DFT results

Calculations on Cu3Be2I7 (space group C2) (ISPIN = 1) with HSE06+D3 yield an E_form of -0.41 eV per atom.
Calculations on RbYMg2S4 (space group R-3m) with r2SCAN+rVV10 yield an E_form of -1.88 eV per atom.
Calculations on Ca3Fe8Ge2As6 (space group Amm2) with DFT (r2SCAN) yield a volume per atom of 18.5 Å3/atom.
Calculations on silicon carbide (SiC) (space group R3m) with DFT (PBE) yield a density of 3.13 g/cm3, an energy relative to competing phases of 72 meV per atom and a cohesive energy per atom of 6.34 eV per atom. Experimentally, SiC (phase not stated) has a density of 3.2 g/cm³ (fibre) and a cohesive energy of 1183 kJ/mol.
Calculations on NbMoSe2I2 (space group Imm2) with r2SCAN+rVV10 yield a volume per atom of 25.5 Å3/atom.
With DFT (r2SCAN), we obtain for bismuth oxide (Bi2O3) (space group Pmc2_1) (ISPIN = 1) a volume per atom of 16.0 Å3/atom. Measurements on Bi2O3 (P-421c) find a volume of 16.88 Å³/atom (diffraction).
With DFT (r2SCAN), we obtain for Cs2GdYCl6 (space group Fm-3m) a density of 3.83 g/cm3, an energy relative to competing phases of 131 meV per atom, a cohesive energy per atom of 3.98 eV per atom and a density of states at the Fermi level of 0.47 per eV per atom.
With r2SCAN with independent particles and HSE06's gap, where absorption reaches 1 per μm, we obtain for Cs2NaMoF6 (space group Fm-3m) (gap: HSE06, wavelength: 589, thickness: 500) (remark: by direct transitions alone, 0.10 eV above the indirect gap) a photon energy at which the absorption coefficient reaches 1 μm⁻¹ of 4.62 eV.
Calculations on KRhSnBr6 (space group R3) with vdW-DF-cx yield a magnetic moment of 0.00 μB/atom.
Calculations on CsKAuSn (space group I-42m) with DFT (r2SCAN) yield an E_form of -0.30 eV per atom.
Calculations on Hf3Ni3Sb4 (space group R3m) (ISPIN = 1) with DFT (r2SCAN) yield a density of 9.37 g/cm3 and a cohesive energy per atom of 4.90 eV per atom.
Calculations on Li2Hg2O2BrCl (space group Pmma) with DFT (PBE) yield a volume per atom of 19.6 Å3/atom.
With r2SCAN+rVV10, we obtain for BeIF (space group P21/c) a density of 3.76 g/cm3, an energy relative to competing phases of 33 meV per atom and a cohesive energy per atom of 4.13 eV per atom.
Calculations on MgNb2N4 (space group Cc) (compare: mixture) with DFT-LDA yield a LDA equilibrium volume of 11.91 Å3/atom and a LDA formation energy of -1.205 eV per atom.
With rev-vdW-DF2, we obtain for RbAuO (space group I4/mmm) a magnetic moment of 0.00 μB/atom.
Calculations on KAuTe (space group P63/mmc) with rev-vdW-DF2 yield a magnetic moment of 0.00 μB/atom.
Calculations on Fe3Cr3O8 (space group R-3m) with r2SCAN+U yield a magnetic moment of 0.29 μB/atom.
Calculations on CsMnF4 (space group P4/mbm) with DFT (r2SCAN) (remark: the magnetic order is undecided) yield a magnetic moment of 0.67 μB/atom.
With DFT (r2SCAN), we obtain for lithium calcium germanate (Li2CaGeO4) (space group I-4) an E_form of -2.34 eV per atom.
Calculations on trisodium phosphate (Na3PO4) (space group Fm-3m) with DFT (r2SCAN) yield a computed electronic band gap of 2.38 eV.
Calculations on KFeNiAs2 (space group I-4m2) with DFT (r2SCAN) yield an E_form of -0.42 eV per atom.
With DFT (PBE), we obtain for CoWOF6 (space group Cm) a density of 4.44 g/cm3, an energy relative to competing phases of 84 meV per atom and a cohesive energy per atom of 4.85 eV per atom.
Calculations on Fr4TlIBr4 (space group R3m) with hybrid DFT (HSE06) yield a computed lowest direct bandgap of 4.66 eV.
With DFT (r2SCAN), we obtain for NbNiSi (space group Pnma) a volume per atom of 13.4 Å3/atom.
Calculations on Cs2RbMnCl6 (space group P21/c) with r2SCAN+rVV10 yield a density of 3.25 g/cm3, an energy relative to competing phases of 32 meV per atom and a cohesive energy per atom of 3.37 eV per atom.
Calculations on HfSe2S3 (space group Cmcm) with r2SCAN+rVV10 yield a density of 5.19 g/cm3, a cohesive energy per atom of 4.26 eV per atom and a density of states at the Fermi level of 0.055 per eV per atom.
With r2SCAN+rVV10, we obtain for antimony trioxide (Sb2O3) (space group Iba2) an E_form of -1.43 eV per atom. Experiment gives Sb4O6 (cubic, Fd-3m) a formation enthalpy of -1440 kJ/mol (single crystal, 298 K).
Calculations on Ta4SiB (space group P4/mcc) with DFT (r2SCAN) yield a density of 14.29 g/cm3, an energy relative to competing phases of 13 meV per atom, a cohesive energy per atom of 7.75 eV per atom and a density of states at the Fermi level of 0.34 per eV per atom.
With DFT (r2SCAN), we obtain for alpha-calcium a volume per atom of 43.1 Å3/atom. Experimentally, it has a volume of 43.63 Å³/atom (299 K, diffraction).
Calculations on CuHgO2 (space group P2_1/c) with DFT (r2SCAN) yield a largest atomic magnetic moment of 0.61 μ_B, a spontaneous magnetization of 0.00 T and a min(E_non-FM) − E_FM of -26 meV per magnetic atom.
With DFT (r2SCAN), we obtain for Na7Fe3O4S4 (space group P-4) a density of 2.86 g/cm3, an energy relative to competing phases of 43 meV per atom and a cohesive energy per atom of 3.89 eV per atom.
Calculations on orthorhombic-I hafnium oxide with DFT (r2SCAN) yield a computed electronic band gap of 4.83 eV. Experimentally, HfO2 (amorphous) has a band gap of 5.7 eV (electron energy loss spectroscopy).